{"formula": "SrCa3Zn2N4", "sg": "Amm2", "xc": "DFT (PBEsol)", "average volume per atom [Å³/atom]": 17}
{"formula": "Sn2TiTaO6", "sg": "Pmm2", "xc": "DFT (PBEsol)", "average volume per atom [Å³/atom]": 13}
{"formula": "CaSc2Ge2", "sg": "P4mm", "xc": "DFT (PBE)", "average volume per atom [Å³/atom]": 31}
{"formula": "Li2ZnGeO4", "sg": "C2/m", "xc": "PBE+D3(BJ)", "average volume per atom [Å³/atom]": 9}
{"formula": "SbTaP2I2", "sg": "P-6m2", "case": "at 2 GPa", "xc": "DFT-LDA", "average volume per atom [Å³/atom]": 25}
{"formula": "Hf3ZrN4", "sg": "I4/mmm", "case": "+1.2% biaxial strain in the (110) plane", "xc": "DFT (PBE)", "average volume per atom [Å³/atom]": 12}
{"formula": "GdCuW2O8", "sg": "P-1", "measured": "volume 12.63 Å³/atom (diffraction)", "xc": "PBE+U", "average volume per atom [Å³/atom]": 13}
{"formula": "ThFe2H2", "sg": "P6/mmm", "xc": "r2SCAN+rVV10", "average volume per atom [Å³/atom]": 12}
{"formula": "Sr2HfTiO6", "sg": "P4/mmm", "case": "-2% biaxial strain in the (001) plane", "xc": "DFT (PBEsol)", "average volume per atom [Å³/atom]": 12}
{"formula": "CoCu2Al", "sg": "R3m", "xc": "DFT (PBEsol)", "average volume per atom [Å³/atom]": 12}
{"formula": "LaGeAlTiO6", "sg": "F-43m", "xc": "DFT (PBE)", "average volume per atom [Å³/atom]": 11}
{"formula": "Pb2SnTiO6", "sg": "P4mm", "xc": "SevenNet-l3i5 (machine-learned potential)", "average volume per atom [Å³/atom]": 15}
{"formula": "Sr2ZrRuO6", "sg": "I4/m", "case": "+1.5% biaxial strain in the (001) plane", "xc": "DFT (PBEsol)", "average volume per atom [Å³/atom]": 13}
{"formula": "Ga2S2Te", "sg": "I4_1md", "case": "at 2 GPa", "xc": "PBE+D3", "average volume per atom [Å³/atom]": 24}
{"formula": "Ga4PAs3", "sg": "Amm2", "case": "+2.4% uniaxial strain along [100]", "xc": "GFN1-xTB (tight binding)", "average volume per atom [Å³/atom]": 24}
{"formula": "B2NSb", "sg": "P-3m1", "xc": "rVV10", "average volume per atom [Å³/atom]": 13}